Simulation summary

formula & symmetry & system & method & remark & result & lab value \\
\hline
Hf4ZrSe10 & - & sheet, +2.4% biaxial strain in its plane & PET-OMAD-S (machine-learned potential) & - & strain energy 9.683 meV/atom; average in-plane stress (tensile positive) 1.566 N/m & - \\
wurtzite cadmium telluride & P6$_3$mc & - & GGA-PBE & without LO-TO splitting & maximum zone-center phonon frequency (no LO-TO splitting) 135 1/cm & CdTe (F-43m): highest zone-centre phonon = 141 cm⁻¹ (Raman scattering) \\
wurtzite MgO & P63mc & on the lattice of ZnO & HSE & - & calculated electronic band gap 5.31 eV & unstrained MgO (rock-salt, Fm-3m): band gap = 7.8 eV (approximate) \\
WSiC$_2$ & P6$_3$mc & uniaxially strained by -4.5% along [0001] & LDA & - & DOS near E$_F$ (about ±0.2 eV) 0.474 states/eV per atom & - \\
GaB$_3$N$_3$As & Cm & pressure: 2 GPa & rev-vdW-DF2 & - & calculated electronic band gap 0.29 eV & - \\
monoclinic hafnia & P2$_1$/c & -2% (001) biaxial strain & GGA-PBE & - & maximum first-shell O–neighbour separation r$_{max}$ 2.299 Å; ε$_{zz}$ (z normal to the (001) plane) 1.929 % & - \\
Ge$_5$C$_7$ & Pmm2 & - & GGA-PBEsol & - & calculated electronic band gap 0.00 eV & - \\
ZrTaNb4N6 & P3m1 & at 15 GPa & LDA & - & DOS near E$_F$ (about ±0.4 eV) 0.422 states/eV per atom & - \\
ordered In$_{0.5}$Al$_{0.5}$P & P$\bar{4}$m2 & +0.8% (001) biaxial strain & r²SCAN & - & strain energy 1.037 meV/atom; average in-plane stress (tensile positive) 0.895 GPa & - \\
InCaRbP$_2$ & P$\bar{4}$m2 & +2.4% (001) biaxial strain & HSE06@PBE & - & calculated electronic band gap 1.40 eV & - \\
ordered InGa$_{0.5}$Al$_{0.5}$S$_3$ & P$\bar{6}$m2 & - & SevenNet-0 (machine-learned potential) & - & volume per atom 21.6 Å3/atom & - \\
BiCu$_2$S$_3$ & P2$_1$/c & - & GGA-PBEsol & - & E$_f$ -0.23 eV/atom & - \\
CoAg$_3$ & Imm2 & lattice parameters set to Ru$_3$Co values & WC & - & DOS near E$_F$ (about ±0.2 eV) 0.830 states/eV per atom; ⟨v$_F$⟩ 2.914 10⁵ m/s; electron spin polarization in an energy window around E$_F$ -65.11 %; maximum atom-resolved spin moment 1.422 μ_B & - \\
rock-salt CrN & Fm-3m & - & GGA-PBEsol & not the ground state & DOS near E$_F$ (about ±0.2 eV) 1.118 states/eV per atom; ⟨v$_F$⟩ 2.606 10⁵ m/s; electron spin polarization in an energy window around E$_F$ 51.69 %; modulus of rigidity (Hill average) 101.5 GPa; Hill Young's modulus E$_H$ 264.6 GPa; C$_{11}$ 458.8 GPa & Young's modulus = 400 GPa (B1-NaCl); CrN (Fm-3m): C11 = 540 GPa (film, X-ray diffraction strain analysis of a polycrystalline coating) \\
In$_6$PAs$_5$ & P3m1 & -1.2% (0001) biaxial strain & PET-OMAD-S (machine-learned potential) & - & frequency of the lowest Γ-point optical mode (negative values denote imaginary frequencies) 26.69 1/cm & - \\
Ti2N2O & Cmc21 & -3% biaxial strain in the (100) plane & SevenNet-0+D3(BJ) (machine-learned potential) & - & strain energy 6.236 meV/atom; average in-plane stress (tensile positive) -2.100 GPa & - \\
rhombohedral BaTiO3 & R3m & +3% biaxial strain in the (0001) plane & GGA-PBEsol & - & volume per atom 13.5 Å3/atom & unstrained BaTiO3 (R3m): volume = 12.85 Å³/atom (diffraction) \\
ordered Hf$_{0.5}$Ti$_{0.5}$O$_2$ & Pmmm & +1% (001) biaxial strain & GGA-PBEsol & - & volume per atom 11.6 Å3/atom & - \\
NiCo$_8$Fe$_2$Mn & Cmm2 & - & GGA-PBE & - & DOS near E$_F$ (about ±0.4 eV) 1.198 states/eV per atom; electron spin polarization in an energy window around E$_F$ -43.50 %; maximum atom-resolved spin moment 2.884 μ_B & - \\
ordered NiGe$_{0.25}$Si$_{0.75}$ & Pm & lattice parameters set to Pt$_4$GeSi$_3$ values & LDA & - & DOS near E$_F$ (about ±0.2 eV) 0.362 states/eV per atom & - \\
Bi$_2$SnHg & R3m & - & GGA-PBEsol & - & density 8.144 g/cm³; mean nearest-neighbour (NN) spacing 2.882 Å; lattice constant a 4.797 Å; unit-cell edge length c 22.63 Å; average Hg-site bond length (4 nearest neighbors) 2.855 Å & - \\
MoW3S8 & Imm2 & -2% biaxial strain in the (010) plane & PBE+D3(BJ) & - & lattice constant a 3.090 Å; unit cell dimension b 24.39 Å; unit-cell edge length c 5.352 Å; density 7.444 g/cm³; mean nearest-neighbour (NN) spacing 2.393 Å; shortest center-to-vertex distance in the Mo coordination polyhedron 2.388 Å & - \\
NaCl-type strontium sulfide & - & uniaxially strained by +3% along [001] & HSE03 & - & calculated electronic band gap 3.26 eV & unstrained SrS (face-centred cubic, Fm-3m): band gap = 4.3 eV \\
ordered Ga$_{1.5}$Al$_{0.5}$O$_3$ & Cm & pressure: 2.5 GPa & GFN1-xTB (tight binding) & - & volume per atom 10.8 Å3/atom & - \\